DFT-PBEsol gives trigonal Ga1 In1 P2 [#156] a m_e* of 0.09 m_0. In experiments on Ga1 In1 P2 (alloy, F-43m), the electron mass is 0.092 m_e (film, optically detected cyclotron resonance).

GFN1-xTB (tight binding) gives rhombohedral germanium carbide (GeC) [#166] a direction-averaged hole mass m_h (harmonic mean) of 0.245 m_0.

RPBE gives Mo [Im-3m] a density of states within about 0.4 eV of the Fermi energy of 0.633 states/eV per atom.

DFT-PBEsol predicts that cubic F4 K1 Rb3 [#221] has an atomic volume of 21 Å3/atom.

DFT-PBEsol predicts that trigonal Ca1 Ga1 H1 Si1 [#156] (+1.5% isotropic strain within the (0001) plane) has an atomic volume of 17 Å3/atom. In the lab, unstrained Ca1 Ga1 H1 Si1 (P3m1) shows a volume of 17.26 Å³/atom (diffraction).

DFT-PBE predicts that hexagonal La2O3 [P-3m1] (+0.5% uniaxial strain along [11-20]) has a calculated lowest direct band-gap energy E_dir of 3.961 eV. Experimentally, La2O3 (C-form, Ia-3) has an optical gap of 5.6 eV (film, onset of strong absorption, UV absorption edge).

PET-OMat-S (machine-learned potential) gives rhombohedral Hf2 Ni3 S2 [#166] an elastic constant C44 of 52.68 GPa, a polycrystalline Poisson's ratio ν (Hill average) of 0.332, a longitudinal wave velocity of the polycrystalline aggregate of 4.606 km/s, a speed of sound (shear waves, polycrystal) of 2.310 km/s and a θ_D^el of 314.6 K.

vdW-DF-cx predicts that monoclinic Cd2 S1 Se1 [#8] (remark: doubtful: it includes the strain energy of another functional's geometry) has an alloy formation enthalpy from the P63mc parent compounds CdSe and CdS of 5.698 meV/atom.